We ran HISS+SOC on ordered In₀.₇₅Ga₀.₂₅As [P3m1] and found that its calculated E_g^dir is 0.470 eV. As measured, In0.75Ga0.25As (alloy, F-43m) has a band gap of 0.57 eV (13 K, photoluminescence).

When KIrS₂ (112̄0) [R3̄m] (9.3 Å film) is calculated with r2SCAN+D3(BJ), the calculated E_g^dir is 0.591 eV.

When TiV₄Pt₅ (110) [P4/mmm] (5.7 Å film) is calculated with r2SCAN meta-GGA, the vacuum work function is 4.6 eV.

When N_O in zinc-blende BeO (1 in 27) is calculated with r2SCAN+D3(BJ)-ATM, the net magnetic moment of the simulation cell (spin only) is 1 μ_B and the maximum spin magnetic moment on a single atom is 0.484 μ_B.